Formula; Symmetry; Case; Functional; Remark; Result; experiment
ScTa3Nb4; P4/mmm; -; DFT (LDA); -; density of states within about 0.2 eV of the Fermi energy 1.517 states/eV per atom; -
ordered Cd0.5Hg0.5S0.5Te0.5; Pmm2, no. 25; +0.8% (001) biaxial strain; WC; -; atomic volume 30.1 Å³ per atom; -
Cu2ScAlCl8; C2, no. 5; -; DFT-PBEsol; doubtful: it relaxed to a cell whose proportions differ from the given one's by over 8%; bulk modulus B 7 GPa; -
ordered MgIn0.5Al1.5O4; R-3m, no. 166; -; DFT-r2SCAN; -; conduction-band effective mass 0.36 m0; -
ordered Al2Ge0.5Si0.5O5; Amm2, no. 38; -; DFT-r2SCAN; -; "lowest ω_opt(Γ) (< 0 if imaginary) 158.7 cm^-1; mean electronic dielectric constant ε_∞ 3.060; n_avg (long-wavelength limit, mean over directions) 1.749"; -
Cd2SbI; I-42d; -; DFT-HSE06; -; formation energy from the elements -0.38 eV atom⁻¹; -
TaNi2; Fd-3m; -; DFT-r2SCAN; -; atomic volume 12.6 Å³ per atom; TaNi2 (I4/mmm): volume = 13.11 Å³/atom (diffraction)
BaSr2Ga4O9; R32, no. 155; -; DFT-PBEsol; -; "density 6.262 g cm⁻³; mean NN distance 2.082 Å; lattice parameter a 5.482 Å; cell length c 22.48 Å; avg. NN distance at the Ga site (6 neighbors) 2.012 Å"; -
MgHg3RhNi; C2/m, no. 12; -; MACE-MPA-0 (machine-learned potential); without LO-TO splitting; highest Γ-point phonon frequency 263 cm^-1; -
IrRhZnAl; F-43m, no. 216; -; DFT-PBEsol; -; calculated VBM–CBM gap 0.00 eV; -
K3Na6As2P; Immm; -3% biaxial strain in the (010) plane; DFT-HSE06; -; "distance from potassium to the furthest atom in its first coordination sphere 3.157 Å; lattice strain Δd/d_0 of the (010) planes 2.548 %"; -
ordered Mg0.75Zn0.25Se; Amm2, no. 38; +1% (010) biaxial strain; DFT-r2SCAN; -; "lattice parameter a 4.243 Å; unit cell dimension b 10.03 Å; cell length c 10.06 Å; density 3.523 g cm⁻³; mean NN distance 2.524 Å; distance from selenium to the closest atom in its first coordination shell 2.497 Å"; -